PBE gives ordered Hf0.5Ti0.5N (space group Pmmn) (-0.75% (001) biaxial strain) a lattice constant a of 3.102 Å, a lattice constant b of 4.381 Å, a lattice constant c of 6.257 Å, a density of 9.936 g/cm³, a mean distance to the nearest neighbour of 2.161 Å and a shortest distance from Hf to its first shell of neighbours of 2.188 Å.
PBE gives MoHf3N2 (space group Amm2) (+2.4% strain applied along the [001] axis) a lattice constant a of 3.200 Å, a lattice constant b of 7.496 Å, a lattice constant c of 7.417 Å, a density of 12.31 g/cm³, a mean distance to the nearest neighbour of 2.176 Å and a shortest distance from Hf to its first shell of neighbours of 2.188 Å.
r2SCAN predicts that Cd4P6ICl (space group C2) (-0.8% biaxial strain in the (010) plane) has a lattice constant a of 8.126 Å, a lattice constant b of 9.292 Å, a lattice constant c of 7.506 Å, a density of 4.748 g/cm³, a mean distance to the nearest neighbour of 2.428 Å and a shortest distance from P to its first shell of neighbours of 2.184 Å.
PBE gives TaMoCo3Ni3 (space group Pm) (-0.75% biaxial strain in the (001) plane) a lattice constant a of 5.055 Å, a lattice constant b of 4.126 Å, a lattice constant c of 5.152 Å, a density of 11.09 g/cm³, a mean distance to the nearest neighbour of 2.485 Å and a shortest distance from Mo to its first shell of neighbours of 2.516 Å.
PBE predicts that FeCoPtNi (space group Pmmm) has a lattice constant a of 3.642 Å, a lattice constant b of 3.664 Å, a lattice constant c of 3.748 Å, a density of 12.24 g/cm³, a mean distance to the nearest neighbour of 2.583 Å and a shortest distance from Co to its first shell of neighbours of 2.583 Å.
In experiments on Zr2CSn (P63/mmc), a = 3.36, c = 14.6 Å and the density is 7.16 g/cm³ (211 MAX phase, theoretical density from lattice parameters). r2SCAN predicts that Zr2CSn MAX phase has a lattice constant a of 3.382 Å, a lattice constant c of 14.61 Å, a density of 7.189 g/cm³ and a mean distance to the nearest neighbour of 2.512 Å.
PBE+U gives BiCr2FeO8 (space group P-3m1) a lattice constant a of 5.651 Å and a lattice constant c of 6.395 Å.
PBEsol predicts that ordered PtGe0.5Si0.5 (space group Pmc2_1) (-0.8% strain applied along the [100] axis) has a lattice constant a of 3.623 Å, a lattice constant b of 6.048 Å, a lattice constant c of 5.678 Å, a density of 13.10 g/cm³, a mean distance to the nearest neighbour of 2.442 Å and a shortest distance from Pt to its first shell of neighbours of 2.405 Å.
PBE predicts that V4Hf9Si (space group P6_3/mmc) has a lattice constant a of 8.491 Å and a lattice constant c of 8.677 Å.
PBE+D3(BJ) gives PtSnS4 (space group P-3m1) (+1% (0001) biaxial strain) a lattice constant a of 3.650 Å, a lattice constant c of 10.49 Å, a density of 6.062 g/cm³, a mean distance to the nearest neighbour of 2.494 Å, a shortest distance from Pt to its first shell of neighbours of 2.410 Å and a longest distance from Pt to its first shell of neighbours of 2.410 Å.
LDA predicts that ordered AlP0.5As0.5 (space group P3m1) (+0.5% strain applied along the [11-20] axis) has a lattice constant a of 3.911 Å, a lattice constant c of 19.14 Å, a density of 3.131 g/cm³, a mean distance to the nearest neighbour of 2.378 Å, a shortest distance from As to its first shell of neighbours of 2.412 Å and a longest distance from As to its first shell of neighbours of 2.434 Å.
PBE gives an isolated sheet of ordered W0.5Mo0.5Te2 (uniaxial ε = +1.5% along the shortest lattice translation) a lattice constant a of 3.601 Å, a lattice constant b of 6.127 Å, a mean distance to the nearest neighbour of 2.729 Å, a height between the outermost atoms of 3.602 Å, a shortest distance from Te to its first shell of neighbours of 2.729 Å and a longest distance from Te to its first shell of neighbours of 2.743 Å.
PBE gives an isolated sheet of Sb2S3 a lattice constant a of 3.816 Å, a lattice constant b of 14.68 Å, a mean distance to the nearest neighbour of 2.498 Å, a height between the outermost atoms of 6.746 Å, a shortest distance from Sb to its first shell of neighbours of 2.469 Å and a longest distance from Sb to its first shell of neighbours of 2.859 Å.
PBE+U predicts that Cr2Co3FeO8 (space group Cm) has a lattice constant a of 10.41 Å, a lattice constant b of 5.925 Å, a lattice constant c of 5.955 Å and a β of the conventional cell of 124.3 °.
Measurements on unstrained NiAs2O6 (P-31m) find a = 4.758, c = 4.435 Å (neutron powder diffraction). PBE predicts that NiAs2O6 (space group P-31m) (+1% (0001) biaxial strain) has a lattice constant a of 4.904 Å, a lattice constant c of 4.455 Å, a density of 5.450 g/cm³, a mean distance to the nearest neighbour of 1.905 Å, a shortest distance from O to its first shell of neighbours of 1.875 Å and a longest distance from O to its first shell of neighbours of 1.875 Å.
PBEsol gives SnCr3P (space group P-42_1m) (remark: doubtful) a lattice constant a of 5.510 Å, a lattice constant c of 4.820 Å, a density of 6.938 g/cm³ and a mean distance to the nearest neighbour of 2.337 Å.